Simulation summary

Within LDA, Sr6AuN (space group C2/m) is found to have an average volume per atom of 35 Å³/atom.
Ba2CuZn (space group R3m) was studied in optB88-vdW, where its average volume per atom equals 37 Å³/atom.
monoclinic HgCd2ZnS3Se (space group Pm, No. 6) was studied in HSE12s, where its average volume per atom equals 25 Å³/atom.
tetragonal Ag2BaSe2 (space group I41/amd, No. 141) was studied in GGA-PBEsol, where its average volume per atom equals 28 Å³/atom.
Within LDA, BaLa2Se3 (space group P-3m1) is found to have an average volume per atom of 29 Å³/atom.
Within r²SCAN, tetragonal Al3In2As5 (space group I-4m2, No. 119) is found to have an average volume per atom of 25 Å³/atom.
monoclinic Ga4SrO7 (space group C2/c, No. 15) was studied in MACE-MPA-0+D3(BJ) (machine-learned potential), where its average volume per atom equals 14 Å³/atom. In experiments on it, the volume is 14.11 Å³/atom (diffraction).
Within LDA, monoclinic Mn2Zn2S3Te (space group Pm, No. 6) is found to have an average volume per atom of 18 Å³/atom.